| Formula | Space group | Case | Functional | Remark | Result | measured |
|---|---|---|---|---|---|---|
| AlCu3 | Pmmm | on the lattice of NiCu3 | GGA-PBEsol | - | electronic density of states near the Fermi level (within about 0.2 eV) 0.282 states/eV per atom; intraband plasma frequency ωp (isotropic average) 8.790 eV; bulk resistivity × MFP, directional mean 7.043 10⁻¹⁶ Ω m² | - |
| α-Ta2C | - | - | GGA-PBEsol | - | electronic density of states near the Fermi level (within about 0.2 eV) 0.232 states/eV per atom; average band velocity magnitude at EF 4.414 10⁵ m/s; intraband plasma frequency ωp (isotropic average) 3.588 eV; intraband plasma frequency ωp (E ∥ ab) 3.457 eV; c-axis Drude plasma frequency 3.838 eV; bulk resistivity × MFP, directional mean 22.70 10⁻¹⁶ Ω m² | - |
| CdAgSb | F-43m | - | DFT-LDA | - | electronic density of states near the Fermi level (within about 0.2 eV) 0.306 states/eV per atom; average band velocity magnitude at EF 9.391 10⁵ m/s | - |
| C15 Laves phase BaRh2 | - | - | r²SCAN+SOC | - | electronic density of states near the Fermi level (within about 0.2 eV) 1.126 states/eV per atom | - |
| CuNiAl2 | Fm-3m, No. 225 | - | GGA-PBEsol | - | electronic density of states near the Fermi level (within about 0.2 eV) 0.226 states/eV per atom; average band velocity magnitude at EF 10.37 10⁵ m/s; GH 66.93 GPa; VRH-averaged elastic modulus E 175.3 GPa; second-order elastic constant C11 191.8 GPa; second-order elastic constant C12 134.7 GPa | - |
| Cu2Al3 | P-3m1 | +1% biaxial strain in the (0001) plane | r2SCAN meta-GGA | - | electronic density of states near the Fermi level (within about 0.2 eV) 0.220 states/eV per atom; strain energy per atom 2.607 meV per atom; average in-plane stress (tensile positive) 2.756 GPa | - |
| Sc3AlC | Pm-3m, No. 221 | constrained to the Ti3AlC lattice | rev-vdW-DF2 | doubtful | electronic density of states near the Fermi level (within about 0.2 eV) 0.239 states/eV per atom | - |
| α-Ti | P6_3/mmc, No. 194 | biaxially strained by -2.4% in the (0001) plane, cell otherwise fixed | r2SCAN meta-GGA | - | electronic density of states near the Fermi level (within about 0.2 eV) 0.869 states/eV per atom; intraband plasma frequency ωp (isotropic average) 3.960 eV; intraband plasma frequency ωp (E ∥ ab) 3.836 eV; c-axis Drude plasma frequency 4.196 eV; bulk resistivity × MFP, directional mean 11.99 10⁻¹⁶ Ω m²; product of resistivity and electron mean free path in the ab plane 13.38 10⁻¹⁶ Ω m² | unstrained Ti (P63/mmc): plasma energy = 2.52 eV (Drude fit by eye to infrared optical constants) |